Compound	Symmetry	System	Functional	Remark	Result	experiment
Sb	Fm$\bar{3}$m	-	DFT-PBE	-	density 7.422 g/cm³; mean distance to the nearest neighbour 3.377 Å; lattice constant a 4.776 Å; mean distance from the Sb site to its 12 nearest neighbours 3.377 Å	a = 4.61 Å (diffraction); Sb (rhombic): density = 6.62 g/cm³
LiBi$_{2}$NbO$_{6}$	Pm	(010) biaxial strain, ε = +3%	HSE06@PBE	-	computed smallest direct gap 3.775 eV	-
PdCo	R$\bar{3}$m	-	DFT-PBEsol	-	density of states within about 0.2 eV of the Fermi level 1.160 states/eV per atom; mean Fermi velocity 3.403 10⁵ m/s; spin polarisation near the Fermi level -74.62 %; largest spin moment on one atom 1.966 μB	PdCo (phase not stated): ordered moment = 1.97 μB (for Co, neutron diffraction)
Lu$_{2}$Hf$_{2}$O$_{7}$ pyrochlore	-	-	r2SCAN+rVV10	-	formation energy -3.82 eV/atom	-
ZnGeCl$_{6}$	-	two-dimensional (2D) nanosheet, with the lattice vectors of ZnGeBr$_{6}$	DFT-PBE	without LO-TO splitting	highest zone-center phonon 305 cm-1	-
TiAl	P-6m2	+1.6% biaxial strain in the (11-20) plane	DFT (r2SCAN)	-	volume 16.7 Å³/atom	-
Ga3AlP3Sb	Pmm2	-	DFT (LDA)	doubtful	electron effective mass 0.17 m_e	-
CoNiSi$_{4}$	R$\bar{3}$m	(10$\bar{1}$0) biaxial strain, ε = -1%	revPBE	-	density of states within about 0.2 eV of the Fermi level 0.177 states/eV per atom	-